Computed values

r2SCAN+rVV10 run on Li3SnBi2 [No. 123] finished: atomic volume = 22.6 Å³/atom
r²SCAN run on lithium gallate (LiGaO2) [No. 141] finished: crystallographic density D_x = 5.20 g cm⁻³ [experiment: LiGaO2 (orthorhombic, class 2mm, Pna21): density = 4.19 g/cm³]
r2SCAN+rVV10 run on CaGaSi [No. 187] finished: heat of formation = -0.54 eV per atom
r2SCAN+U run on Tl2NiMnO6 [P21/m] finished: net magnetization = 0.00 Bohr magnetons per atom
r²SCAN run on K3Y(BO3)2 [No. 164] finished: heat of formation = -2.69 eV per atom
r2SCAN with spin-orbit coupling run on Sn5SiO4(PO4)2 [No. 45] finished: valence-band-edge spin splitting calculated with r²SCAN = 1 meV, α_R (VBM, r2SCAN) = 0.02 eV Å, spin splitting at the bottom of the conduction band with the r2SCAN meta-GGA = 0.000 meV, Rashba parameter at the conduction band minimum (r2SCAN) = 0.02 eV Å, r2SCAN VBM valley splitting = 0.000 meV
r2SCAN+rVV10 run on LiSrN [No. 131] finished: hole effective mass in the heaviest direction = 2.82 m_e, separation ΔE between the top valence band and the next lower band at the hole band edge = 0.39 eV, closest approach in energy of the next band to the lowest conduction band in the vicinity of the CBM = 1.53 eV, smallest energy separation to the next band among states near the valence band maximum = 0.30 eV, average effective mass of the heavier carrier = 1.61 m_e, electron–hole directional contrast = 2.1
r²SCAN run on Ac3Pt5 [No. 189] finished: heat of formation = -1.15 eV per atom
PBEsol run on Ca2IrH6 [No. 225] finished: heat of formation = -0.65 eV per atom
r²SCAN run on RbAl3P6O20 [C2221] finished: atomic volume = 12.8 Å³/atom [experiment: volume = 12.64 Å³/atom (diffraction)]
HSE06 run on orthorhombic cadmium stannate finished: calculated smallest direct gap = 2.14 eV
r2SCAN+rVV10 run on Tl4MgTe3 [I4/mcm] finished: heat of formation = -0.45 eV per atom